Calculated properties

Calculations on Ga3 Si1 Sr2 Zn4 (space group P-4m2) with r²SCAN yield a DOS at E_F of 0.36 per eV per atom.

With r2SCAN+U shifted to the HSE06 gap, we obtain for Co2 O8 Pa1 Re1 (space group Cmmm) a real part of the refractive index for E ∥ a at 589 nm of 3.02, a refractive index n along [010] at λ = 589 nm of 2.70 and an index of refraction along c at a wavelength of 589 nm of 3.04.

With r²SCAN, we obtain for Cr1 In1 Se4 Zn1 (space group Imma) an electron effective mass along b of 0.55 m_0, an electron effective mass along the a axis of 0.96 m_0 and a conduction-band effective mass along c of 2.4 m_0.

Calculations on Fe4 Nb1 Ru1 (space group F-43m) with r²SCAN yield a ⟨q_Bader⟩(Nb) of 1.17 e, a ⟨q_Bader⟩(Fe) of -0.13 e and a ⟨q_Bader⟩(Ru) of -0.63 e.

Calculations on Mg5 Pd2 Sc1 (space group Immm) with r²SCAN yield a Fermi-level DOS projected onto Sc 3d orbitals (per eV per Sc atom) of 1.27 and a Fermi-level DOS projected onto Pd 4d orbitals (per eV per Pd atom) of 0.13.

With r²SCAN, we obtain for Ba2 Cu3 Ni1 Si2 (space group P3m1) an EFG tensor eigenvalue V_zz for Ni of 4.83 ×10²¹ V/m², an EFG asymmetry parameter η at the Ni site of 0.00, a size of the Ni NMR quadrupolar coupling C_Q of 18.9 MHz and a highest pure quadrupole resonance frequency of nickel of 9.45 MHz.

With r²SCAN, we obtain for Cu10 Mg1 Sr1 (space group Pmmm) a ⟨q_Bader⟩(Sr) of 1.34 e, a ⟨q_Bader⟩(Mg) of 1.59 e and a ⟨q_Bader⟩(Cu) of -0.29 e.

Calculations on platinum ditelluride (PtTe2) (space group Cmcm) with HSE yield a calculated energy band gap of 0.00 eV. In the lab, PtTe2 (layered 1T, P-3m1) shows a band gap of 0.5 eV (monolayer, scanning tunneling spectroscopy).